| Compound | Symmetry | Case | Functional | Volume [Å3/atom] | measured |
|---|---|---|---|---|---|
| GaAl2N2As | P3m1 | biaxially strained by +1.5% in the (10-10) plane | r²SCAN | 14.2 | - |
| Ba3SnHf2O9 | P4/mmm | at a pressure of 1.5 GPa | CHGNet 0.3.0 (machine-learned potential) | 14.7 | - |
| AlCoF6 | R-3 | - | r²SCAN | 11.1 | - |
| MnPd2Ag | P4/mmm | at 16 GPa | r²SCAN | 14.2 | - |
| caesium hexafluoroosmate(V) | R-3m | ε_[1-100] = +0.5%, uniaxial | SevenNet-l3i5 (machine-learned potential) | 19.2 | - |
| aluminium nitride | F-43m | - | MEAM (force field) | 10.4 | AlN (P63mc): volume = 10.43 Å³/atom (diffraction) |
| pyrochlore Lu2V2O7 | Fd-3m | at a pressure of 6 GPa | SevenNet-0 (machine-learned potential) | 11.0 | - |
| α-carbon monoxide | P213 | - | rev-vdW-DF2 | 21.1 | - |